Simulation summary

revPBE run on terbium tetraboride (P4/mbm) finished: cell volume per atom = 10.4 A^3/atom; vs measured: volume = 10.25 Å³/atom (diffraction)
optB88-vdW run on chalcopyrite CGSe finished: calculated VBM–CBM gap = 0.00 eV; vs measured: band gap = 1.6 eV